Calculated properties

Cs3H2F [Immm] (-0.75% (001) biaxial strain) was studied in r2SCAN, where its atomic volume equals 29.9 Å3/atom.

Within N12, AgPdCaSi2 [I-4m2] is found to have an atomic volume of 17.5 Å3/atom.

Within optPBE-vdW, GaAgMgSe3 [Cm] is found to have an atomic volume of 26.5 Å3/atom.

CuAu-type InCuSe2 was studied in LDA, where its atomic volume equals 23.3 Å3/atom. When InCuSe2 (I-42d) is measured, the volume is 24.30 Å³/atom (293 K, diffraction).